InS (space group P-6m2, hexagonal) | DFT-LDA | calculated lowest direct bandgap 0.590 eV [experiment: InS (Pnnm): smallest direct gap = 2.44 eV (single crystal, 300 K, optical measurements)]
HfTi7N4 (space group Imm2), +2.25% shear strain between [010] and [001] | GGA-PBEsol | mean nearest-neighbor separation 2.059 Å | smallest first-neighbour distance of nitrogen 2.033 Å | longest N–neighbour distance in the first coordination sphere 2.166 Å
InGaP2 (space group P-4m2), on the lattice of InGaAs2 | PET-OMAD-S (machine-learned potential) | VRH shear modulus G 33.00 GPa | E_Hill 78.17 GPa | elastic tensor component C11 92.04 GPa | elastic tensor component C12 7.15 GPa | elastic tensor component C13 24.16 GPa | elastic tensor component C33 76.49 GPa
AlPS4 (space group I222, orthorhombic) | HSE06@PBE | calculated bandgap energy 3.40 eV
HfZrSnSe6 (space group P3m1, trigonal), +2% biaxial strain in the (0001) plane | PET-OMat-S+D3(BJ) (machine-learned potential) | average volume per atom 25.6 A^3/atom
Sr2GaNbO6 (space group Fm-3m, cubic) | PET-OMat-S+D3(BJ) (machine-learned potential) | average volume per atom 12.6 A^3/atom
Cs2ScTlCl6 (space group Fm-3m, cubic), +1.6% biaxial strain in the (001) plane | HSE | calculated lowest direct bandgap 4.674 eV
Cd2SSe (space group P3m1), +3% biaxial strain in the (11-20) plane | GGA-PBEsol | perpendicular strain ε_⊥ along the (11-20) normal -3.096 %
Sn3Bi2 (space group Pn-3m, cubic), at 2 GPa | PET-MAD-S 1.6 (machine-learned potential) | average volume per atom 36.4 A^3/atom
VPtS2Se2, 2D form | GGA-PBE | mean nearest-neighbor separation 2.445 Å | thickness between the outermost atoms 3.024 Å | a 3.458 Å | lattice constant b 6.169 Å | mean distance between the platinum site and the 6 closest atoms 2.487 Å
NaBiRu2O6 (space group R3, rhombohedral) | RPBE | magnetic moment per atom 0.39 μB/atom
Ba2SrPbHf4O12 (space group I4/mmm, tetragonal), -2.4% uniaxial strain along [100] | r²SCAN (remark: doubtful) | strain energy per atom 6.827 meV per atom
PtPb4 (space group Ccce, orthorhombic) | MACE-MPA-0 (machine-learned potential) | formation enthalpy -0.13 eV/atom
epsilon-FeSi (space group P213), +2% biaxial strain in the (111) plane | r²SCAN | a 4.449 Å | D_calc 6.333 g/cm³ | mean nearest-neighbor separation 2.275 Å | smallest first-neighbour distance of iron 2.243 Å | longest Fe–neighbour distance in the first coordination sphere 2.755 Å | perpendicular strain ε_⊥ along the (111) normal -0.982 % [experiment: unstrained FeSi (B20 cubic chiral, P213): a = 4.486 Å (single crystal, 300 K, single-crystal X-ray diffraction); unstrained FeSi (P213): density = 6.1 g/cm³ (300 K)]
YAlPb (space group Cmcm, orthorhombic) | SevenNet-l3i5 (machine-learned potential) (remark: doubtful: it relaxed to a cell whose proportions differ from the given one's by over 8%) | formation enthalpy -0.38 eV/atom
B5N2Sb2As (space group C2) | PET-MAD-S 1.6 (machine-learned potential) | wavenumber of the lowest-lying optical phonon at the Brillouin zone centre (negative if imaginary) 91.25 1/cm